Calculated properties

1. hexagonal K3Cl2I [#187]: DFT (LDA) (remark: without LO-TO splitting) highest zone-center phonon 195 cm-1
2. trigonal SiGe [#156], +2.4% biaxial strain in the (0001) plane: Tersoff (force field) lowest optical phonon at the zone centre (negative if imaginary) 94.94 cm⁻¹
3. rhombohedral Sc3PSe7 [#160], at 4 GPa: DFT-PBE density of states within about 0.4 eV of the Fermi level 0.181 states/eV per atom
4. cubic rubidium nickel fluoride, on the lattice of KNiF3: DFT-r2SCAN computed band gap 3.18 eV
5. orthorhombic TiTaGe2 [#25], +2% biaxial strain in the (100) plane: DFT-PBEsol lattice constant a 2.904 Å, lattice constant b 4.299 Å, lattice constant c 5.262 Å, density 9.453 g/cm³, mean distance to the nearest neighbour 2.745 Å, shortest distance from Ge to its first shell of neighbours 2.736 Å
6. trigonal Ti3V3Al2C4 [#156]: SevenNet-l3i5 (machine-learned potential) (remark: without LO-TO splitting) highest zone-center phonon 655 cm-1
7. orthorhombic NbWTi2O8 [#71]: DFT-PBE volume 11.2 Å³/atom
8. monoclinic MgZnO2 [#12]: HSE06@PBE computed smallest direct gap 4.027 eV [experiment: MgZnO2 (alloy, P63mc): band gap = 4.5 eV (film)]
9. LaSiGeTaO8 [I-4m2]: HSE06@PBE computed smallest direct gap 5.134 eV
10. Nb3CrN4 [Imm2], -0.5% biaxial strain in the (010) plane: DFT-r2SCAN volume 10.1 Å³/atom
11. trigonal HfTe2 (hafnium ditelluride) [#164]: r2SCAN+rVV10 volume 30.9 Å³/atom
12. CoIr [P-3m1]: SCAN (remark: doubtful: it includes the strain energy of another functional's geometry) formation energy 0.03 eV/atom
13. triclinic AgAlPt2F12 [#2]: PET-MAD-S 1.6 (machine-learned potential) volume 12.9 Å³/atom
14. tetragonal In5As4Sb [#119]: DFT-PBEsol computed band gap 0.00 eV
15. fluorite-type cobalt disilicide, -0.5% biaxial strain in the (111) plane: DFT-PBEsol lowest optical phonon at the zone centre (negative if imaginary) 342.9 cm⁻¹
16. trigonal TaMoN2 [#164]: PET-OMAD-S (machine-learned potential) lowest optical phonon at the zone centre (negative if imaginary) 156.3 cm⁻¹
17. GaAlN2 [P4/mmm], -3% uniaxial strain along [001]: PET-OMAD-S (machine-learned potential) energy relative to the unstrained cell 7.533 meV/atom, uniaxial stress, positive in tension -9.604 GPa
18. orthorhombic InB3N4 [#44], at 3 GPa: GLLB-SC computed band gap 2.09 eV
19. trigonal Si2CGe [#156]: DFT-PBEsol lattice constant a 3.439 Å, lattice constant c 11.77 Å, density 3.880 g/cm³, mean distance to the nearest neighbour 2.057 Å
20. tetragonal LiOH (lithium hydroxide) [#129], +2% biaxial strain in the (001) plane: PBE+D3(BJ) static dielectric constant 7.1
21. Mg2MnTa2O8 [C2/c]: PBE+U largest spin moment on one atom 4.620 μB
22. Li3PS2Se2 [Fmm2], -4.5% uniaxial strain along [001]: GW (G0W0@PBE) computed smallest direct gap 3.159 eV
23. tetragonal RuFe2Co [#123]: DFT-PBEsol magnetic moment 1.98 μB/atom
24. NaAgClI [R3m], at 2 GPa: DFT (LDA) volume 23.2 Å³/atom
25. orthorhombic Si2GeSn [#25], +3% biaxial strain in the (001) plane: DFT-PBE lowest optical phonon at the zone centre (negative if imaginary) 83.15 cm⁻¹
26. Mg2SiO4 [Fd-3m], +2% uniaxial strain along [001], other dimensions held: DFT-PBEsol energy relative to the unstrained cell 3.370 meV/atom, uniaxial stress, positive in tension 6.056 GPa
27. monoclinic Co3Ni3P2As4 [#8], +0.8% biaxial strain in the (010) plane: DFT-PBEsol density of states within about 0.4 eV of the Fermi level 0.472 states/eV per atom, energy relative to the unstrained cell 1.078 meV/atom, mean in-plane stress, positive in tension 1.757 GPa
28. rhombohedral Al4C2Ge [#160], at 3 GPa: DFT-PBE volume 14.2 Å³/atom
29. orthorhombic Cd3ZnTe2Se2 [#35], +1.5% uniaxial strain along [010]: DFT-PBEsol electron effective mass 0.06 m_e
30. hexagonal MgSc2SiO6 [#187]: vdW-DF-C09 volume 10.8 Å³/atom
31. stishovite (SiO2) [P42/mnm]: DFT-PBE hole mass (harmonic mean over directions) 1.276 m_e
32. cubic Rh3Ge [#221]: DFT (LDA) lowest optical phonon at the zone centre (negative if imaginary) 118.0 cm⁻¹